First-principles data

Tl₂NiMnCl₆ in P4/mmm was studied in r2SCAN+U+rVV10 fit to orders, Monte Carlo, where its Néel temperature by the fit to orders equals 251 K.
K₂NiPdF₆ in P4/mbm was studied in r2SCAN+U fit to orders, Monte Carlo, where its Néel temperature by the fit to orders equals 493 K.
Within r2SCAN+U+rVV10 fit to orders, Monte Carlo, Cs2CoCl5 in P4/mmm is found to have a Néel temperature by the fit to orders of 56 K.
Within r2SCAN+U+rVV10 fit to orders, Monte Carlo, CrVBr₄ in C2/c (transition: Néel) is found to have a Néel temperature by the fit to orders of 45 K.
Within r2SCAN+U fit to orders, Monte Carlo, Ni₇O₈ in Fm3̄m (transition: Néel) is found to have a Néel temperature by the fit to orders of 301 K.
Within r2SCAN+U fit to orders, Monte Carlo, Fe(SO4)F in C2/c (transition: Néel) is found to have a Néel temperature by the fit to orders of 115 K. Experiment gives it a Néel temperature of 100 K (by magnetic susceptibility).
Within r2SCAN+rVV10 fit to orders, Monte Carlo, ReBr2Cl2 in Fdd2 (transition: Néel) is found to have a Néel temperature by the fit to orders of 53 K.
Within r2SCAN+U fit to orders, Monte Carlo, FeCrF7 in Imma (transition: Néel) is found to have a Néel temperature by the fit to orders of 39 K.
CoFeF₆ in P2₁/c (transition: Néel) was studied in r2SCAN+U fit to orders, Monte Carlo, where its Néel temperature by the fit to orders equals 385 K.
Within r2SCAN fit to orders, Monte Carlo, Ba2Ag2NiO2Se2 in I4/mmm (transition: Néel) is found to have a Néel temperature by the fit to orders of 145 K.
CoF₃ in Ccce was studied in r2SCAN+U fit to orders, Monte Carlo, where its Néel temperature by the fit to orders equals 425 K. As measured, CoF3 (R-3c) has a Néel temperature of 460 K.
Within r2SCAN fit to orders, Monte Carlo, BaFe2O2S2 in Pmna (transition: Néel) is found to have a Néel temperature by the fit to orders of 760 K.